First-principles data

* Mn3C in P6322: r2SCAN volume 11.7 Å³ per atom
* Mg2MnRuN4 in #123: r2SCAN volume 9.4 Å³ per atom
* YHfGe2N5 in #62: r2SCAN volume 13.9 Å³ per atom
* SiO2 in #10: r2SCAN volume 8.4 Å³ per atom [experimental value: SiO2 (P3221): volume = 12.56 Å³/atom (diffraction)]
* Ba2LuO3(O2) in P21/c: r2SCAN volume 17.1 Å³ per atom
* ordered CaMg0.5Zn0.5AsCl in #11: HSE06 volume 26.3 Å³ per atom
* Pd5C3Bi in Amm2: r2SCAN volume 13.9 Å³ per atom
* CuMg3SbF5 in #4: r²SCAN+rVV10 volume 13.3 Å³ per atom
* Ca4TiO5 in R-3: r²SCAN+U volume 13.3 Å³ per atom
* Y2NiAs2 in #194: r2SCAN volume 20.6 Å³ per atom
* Sn2(PO4)F in P21/c: r²SCAN+rVV10 volume 15.9 Å³ per atom
* Bi2CrSbS6 in #166: r²SCAN+rVV10 volume 22.3 Å³ per atom
* Hf2O3Se in C2/m: r²SCAN+rVV10 volume 14.8 Å³ per atom
* HfInGa2 in #119: r2SCAN volume 19.2 Å³ per atom
* HfV2O5 in #14: r²SCAN+U volume 10.7 Å³ per atom
* Zr3Co3GaGe2 in #189: r2SCAN volume 15.8 Å³ per atom
* Nb3MnC in #63: PBEsol volume 13.9 Å³ per atom
* U2IrZn3 in #166: r2SCAN volume 17.8 Å³ per atom
* V2Mn3Al in P-3m1: r2SCAN volume 13.6 Å³ per atom
* GeB4CO6 in #216: r2SCAN volume 7.8 Å³ per atom
* Al2WN4 in Cmmm: r2SCAN volume 10.6 Å³ per atom
* ReMnGe2 in #11: r2SCAN volume 15.4 Å³ per atom
* Ta2MoN5 in #12: r2SCAN volume 12.5 Å³ per atom
* Hf2GeN4 in #62: r2SCAN volume 11.2 Å³ per atom
* Nb3TeI6Br in #156: rev-vdW-DF2 volume 31.2 Å³ per atom
* (AsF3)(BF3) in P21: r²SCAN+rVV10 volume 13.9 Å³ per atom
* La2FeS4 in P2/c: r²SCAN+rVV10 volume 24.2 Å³ per atom
* LiMnOs3 in P-3m1: r2SCAN volume 14.7 Å³ per atom
* NaMo2O4 in #15: r²SCAN+U volume 13.2 Å³ per atom
* Hg2CdF6 in #64: r2SCAN volume 13.6 Å³ per atom
* ordered Sn0.375Ge0.625 in #147: r2SCAN volume 27.3 Å³ per atom
* Ca4Zn2NiO2S5 in #12: r2SCAN volume 18.9 Å³ per atom